Task: estimate the LC-ωPBE result for SnSb2Te4 [R-3m, rhombohedral].
Answer: calculated band-gap energy 3.5 eV

Q: What does HSE06 give for BeZnGe2As4 [I-4, tetragonal] (-0.5% uniaxial strain along [110])?
A: The calculated band-gap energy is 1.3 eV.

Q: What does OFR2 give for LaPt2GaGe [I4mm, tetragonal]?
A: The calculated band-gap energy is 0.0 eV.

Q: What does HISS give for La2IrCuC [P4/mmm]?
A: The calculated band-gap energy is 0.0 eV.

Q: What does RS-DDH give for Pb3Sn2SeTe4 [R-3m]?
A: The calculated band-gap energy is 0.4 eV.

Q: What does PBEsol give for Rb2KAu3As2 [R-3m, rhombohedral] (at 2 GPa)?
A: The calculated band-gap energy is 0.9 eV.

Q: What does HSE06 give for GeV3C3Sn [Amm2, orthorhombic]?
A: The calculated band-gap energy is 0.0 eV.

Task: estimate the HISS+SOC result for YInOSe2 [P4/nmm, tetragonal].
Answer: calculated band-gap energy 2.0 eV

Task: estimate the PBE0 result for In3AlN4 [P-43m, cubic] (+2% biaxial strain in the (001) plane).
Answer: calculated band-gap energy 2.1 eV

Q: What does rSCAN give for Pt2AuZn [Pmm2, orthorhombic]?
A: The calculated band-gap energy is 0.0 eV.

Q: What does r2SCAN+rVV10 give for In2Ga2S3Se [P3m1] (at 3 GPa)?
A: The calculated band-gap energy is 1.4 eV.

Task: estimate the HSE06 result for Ca2CuO3 [Immm, orthorhombic] (+2% biaxial strain in the (100) plane, other dimensions held).
Answer: calculated band-gap energy 0.0 eV
In experiments on unstrained Ca2CuO3 (Immm), the band gap is 1.7 eV (electron spectroscopy).